| Crystal | Symmetry | System | Theory | Result | experimental value |
|---|---|---|---|---|---|
| trigonal Lu₂YN₃ | P-3m1, No. 164 | - | DFT (r2SCAN) | volume 14 Å³ per atom | - |
| triclinic Ag₂NiSiSe₄ | P1, No. 1 | - | r²SCAN+rVV10 | volumetric mass density 5.59 g/cm3; E_hull (compound itself excluded from the hull) 61 meV per atom; cohesive energy of the solid 3.64 eV/atom | - |
| PdPb2 | I4/mcm | - | DFT (r2SCAN) | volume 24 Å³ per atom | volume 22.95 Å³/atom (diffraction) |
| trigonal Pd₃Au₈In (0001) | P3m1, No. 156 | - | DFT (r2SCAN) | surface energy per unit area 0.8 J/m² | - |
| orthorhombic WOs₃ | Pmmn, No. 59 | - | DFT (r2SCAN) | net magnetization 0.0 μB/atom | - |
| Li2ZnGeS4 | Pmn21 | - | hybrid DFT (HSE06) | formation energy from the elements -1.0 eV/atom | - |
| CsTmZrSe4 | P-1 | - | r²SCAN+rVV10 | volume 33 Å³ per atom | - |
| trigonal Zr₆HgAl₆C₉Sb₂ | P-3m1, No. 164 | - | r²SCAN+rVV10 | volume 15 Å³ per atom | - |
| Heusler Ni₂TaGa | - | - | DFT (r2SCAN) | volume 13 Å³ per atom | volume 13.05 Å³/atom (diffraction) |
| hexagonal NiPt₂Sb₃ | P6₃/mmc, No. 194 | - | DFT (r2SCAN) | net magnetization 0.0 μB/atom | - |
| tetragonal Ba₄PdIn₂O₈ | I4/mmm, No. 139 | - | DFT (r2SCAN) | volumetric mass density 6.62 g/cm3; E_hull (compound itself excluded from the hull) 31 meV per atom; cohesive energy of the solid 4.88 eV/atom | - |
| ZnTiN2 | P21 | (20-3) surface | r²SCAN+rVV10 | surface energy per unit area 1.8 J/m² | - |